crystal; symmetry; theory; remark; result; lab value
rhombohedral DyTlPo2; R-3m; r2SCAN+rVV10; 4f levels left out; calculated min. direct gap 1.24 eV; -
La3AuSnS7; P63; HSE06 hybrid DFT; -; "calculated min. direct gap 2.91 eV; calculated band gap with SOC 2.74 eV; calculated minimum direct band gap with spin-orbit coupling 2.85 eV"; -
monoclinic K3Ca(CO3)(PO4); P21/m; HSE06 hybrid DFT; -; "calculated min. direct gap 6.18 eV; calculated band gap with SOC 6.18 eV"; -
monoclinic C14H16N14Zn; C2/m; r2SCAN+rVV10; -; calculated min. direct gap 3.75 eV; -
orthorhombic HfTe6Cl6; Pbcm; r2SCAN+rVV10; -; "calculated min. direct gap 1.38 eV; calculated band gap with SOC 1.24 eV"; -
orthorhombic CsK2HgCl5; Immm; HSE06 hybrid DFT; -; "calculated min. direct gap 3.57 eV; calculated band gap with SOC 3.16 eV; calculated minimum direct band gap with spin-orbit coupling 3.55 eV"; -
orthorhombic C10H6O4N4; Fmmm; HSE06 hybrid DFT; -; "calculated min. direct gap 2.96 eV; calculated band gap with SOC 2.95 eV"; -
orthorhombic LiPdRhO4; Imma; HSE06 hybrid DFT; -; "calculated min. direct gap 1.59 eV; calculated band gap with SOC 1.58 eV"; -
rhombohedral BaBe2SnCl8; R-3; HSE06 hybrid DFT; -; "calculated min. direct gap 4.85 eV; calculated band gap with SOC 4.54 eV; calculated minimum direct band gap with spin-orbit coupling 4.60 eV"; -
monoclinic RaCoF6; C2/m; HSE06 hybrid DFT; -; "calculated min. direct gap 3.82 eV; calculated band gap with SOC 3.81 eV"; -
epsilon-gallium(II) telluride; P-6m2; HSE06 hybrid DFT; -; "calculated min. direct gap 1.43 eV; calculated band gap with SOC 0.96 eV; calculated minimum direct band gap with spin-orbit coupling 1.33 eV"; "GaTe (P63/mmc): smallest direct gap = 1.45 eV (film, optical transmission); GaTe (layered, C2/m): band gap = 1.66 eV (300 K)"
trigonal Fr3Lu(PO4)2; P-3m1; HSE06 hybrid DFT; -; "calculated min. direct gap 6.22 eV; calculated band gap with SOC 6.08 eV; calculated minimum direct band gap with spin-orbit coupling 6.21 eV"; -